When AgAu6Ba2 (P2/m) is calculated with r2SCAN, the volume is 25 Å³/atom.
We ran r2SCAN on SrCoMnN2 (C2) and found that its volume is 14 Å³/atom.
We ran r2SCAN on BiGa5Ge2 (R-3m) and found that its volume is 25 Å³/atom.
When Cr3Sn5Y2 (Cmcm) is calculated with r2SCAN, the volume is 22 Å³/atom.
We ran r2SCAN on LaNb3Ga2B4 (C2/m) and found that its volume is 15 Å³/atom.
We ran r2SCAN on LaTi4Sb12 (Im-3) and found that its volume is 28 Å³/atom.
We ran r2SCAN on Ba4O10Sc3 (I4/mmm) and found that its volume is 15 Å³/atom.
We ran r2SCAN on AgMgSc (Pnma) and found that its volume is 20 Å³/atom.
When Cs6Te2S (I4/mmm) is calculated with r2SCAN+rVV10, the volume is 53 Å³/atom.
We ran r2SCAN+rVV10 on MgP5PtSc3 (P6_3mc) and found that its volume is 18 Å³/atom.
When Au2SbV (C2/m) is calculated with r2SCAN+rVV10, the volume is 19 Å³/atom.
When Co2BeSi (Fm-3m) is calculated with r2SCAN, the volume is 9 Å³/atom.
When Au2MgS2 (P3_121) is calculated with r2SCAN+rVV10, the volume is 22 Å³/atom.
We ran r2SCAN+rVV10 on ClLaOs (P-3m1) and found that its volume is 27 Å³/atom.
When 3R-CuLaO2 is calculated with r2SCAN+rVV10, the volume is 18 Å³/atom. In the lab, it shows a volume of 18.10 Å³/atom (diffraction).
We ran r2SCAN+U on Ni2PtO4 (Cmmm) and found that its volume is 11 Å³/atom.
We ran r2SCAN on GeIn2O2 (P2_1/m) and found that its volume is 22 Å³/atom.
We ran r2SCAN on Ba3Os2C4 (Cmmm) and found that its volume is 24 Å³/atom.
When Ba3Sn4Ge2 (Pnma) is calculated with r2SCAN, the volume is 35 Å³/atom.
When ZnSnO (P3m1) is calculated with r2SCAN+rVV10, the volume is 17 Å³/atom.
When Mn2B5 (P63/mmc) is calculated with r2SCAN, the volume is 7 Å³/atom.
When CoMnO2(BO3) (P21/c) is calculated with r2SCAN+U, the volume is 8 Å³/atom.
We ran r2SCAN+U on HfO5Ti3 (P-1) and found that its volume is 12 Å³/atom.
When AgF6FeK (I-4) is calculated with r2SCAN+U, the volume is 16 Å³/atom.
We ran r2SCAN on ZrTcBN (Cmcm) and found that its volume is 11 Å³/atom.
When Nb2S5 (Pmma) is calculated with r2SCAN+rVV10, the volume is 20 Å³/atom.
We ran r2SCAN on Mn2OsTc (P4/mmm) and found that its volume is 14 Å³/atom.
When Cs3Bi2Cu3S6 (C2/m) is calculated with r2SCAN, the volume is 26 Å³/atom.
We ran r2SCAN on InMgN3Si (P6_1) and found that its volume is 12 Å³/atom.
When C4HfZr4 (Cm) is calculated with r2SCAN, the volume is 14 Å³/atom.
When ordered BaZr0.25Ti0.75B2O6 (R-3c) is calculated with r2SCAN+rVV10, the volume is 12 Å³/atom.
We ran r2SCAN on Mg5O3 (R3m) and found that its volume is 12 Å³/atom.